Computed values

* MnO6Ra2Re (P-3m1): r²SCAN maximum magnetic moment on an individual atom 2.09 μ_B, saturation magnetisation μ_0M_s 0.00 T
* KNaS (Pnma): r²SCAN atomic volume 24.9 A^3/atom
* Cl4ORb2V (P4mm): r²SCAN+U atomic volume 28.4 A^3/atom
* As3Ta4Te (P-6m2): r²SCAN E_form -0.43 eV per atom
* La4Al5Si3H4 (P1): r²SCAN E_form -0.57 eV per atom
* C3NTi3V (Pm-3m): r²SCAN net spin moment 0.00 μB/atom
* Cl2OSe (P-1): r²SCAN+D4 atomic volume 24.9 A^3/atom
* Nb4Rh3V (P-4m2): GGA-PBE atomic volume 16.1 A^3/atom
* As2BaK4 (Pnma): r²SCAN+rVV10 density 2.87 g/cm3, atomisation energy per atom 2.41 eV per atom
* MgTe (P63/mmc): HSE theoretical band-gap energy 1.53 eV [observed: MgTe (F-43m): band gap 3.67 eV (2 K)]
* Be5MnP4 (I-4): r²SCAN+rVV10 modulus of elasticity in shear 68.9 GPa, Young's modulus E 163 GPa
* CrF4K (P4/mbm): r²SCAN+U maximum magnetic moment on an individual atom 2.37 μ_B, saturation magnetisation μ_0M_s 0.00 T, energetic preference for ferromagnetism over the lowest-lying alternative ordering -8 meV per magnetic atom
* Ag2Se (Fd-3m): GGA-PBE density 2.62 g/cm3, energy above the convex hull of competing phases 121 meV atom⁻¹, atomisation energy per atom 2.53 eV per atom [observed: Ag2Se (P212121): density 8.216 g/cm³ (288 K), cohesive energy 2.91 eV per atom (heats of formation)]
* BaCaAlF7 (C2/m): r²SCAN incompressibility 68 GPa
* γ′-Co4N: GGA-PBE net spin moment 1.27 μB/atom
* F2H2Si (Amm2): optB86b-vdW E_form -1.56 eV per atom
* Cs3Fe2Ti2O8 (P-4): GGA-PBE E_form -2.11 eV per atom
* BeCo2S4 (Fd-3m): GGA-PBE theoretical band-gap energy 0.35 eV
* LaMgNi (Pnma): GGA-PBE atomic volume 22.4 A^3/atom
* Mn4P2Se (I-4m2): r²SCAN+rVV10 net spin moment 0.00 μB/atom
* InMnO5Sr2 (Ima2): r²SCAN+U atomic volume 14.9 A^3/atom
* Br6Zn (I41/a): GGA-PBE atomic volume 90.8 A^3/atom
* CrI6V2 (C2/m): r²SCAN+rVV10 (remark: the magnetic order is undecided) maximum magnetic moment on an individual atom 3.69 μ_B, saturation magnetisation μ_0M_s 0.00 T, energetic preference for ferromagnetism over the lowest-lying alternative ordering -1 meV per magnetic atom
* AlV2S4 (I-4m2): r²SCAN spin polarisation of the current along its most favourable direction 0.0 %, largest altermagnetic band splitting 0.00 eV, average altermagnetic spin splitting 0.000 eV, energy of the lowest non-altermagnetic order relative to the lowest altermagnetic order -7.5 meV per magnetic atom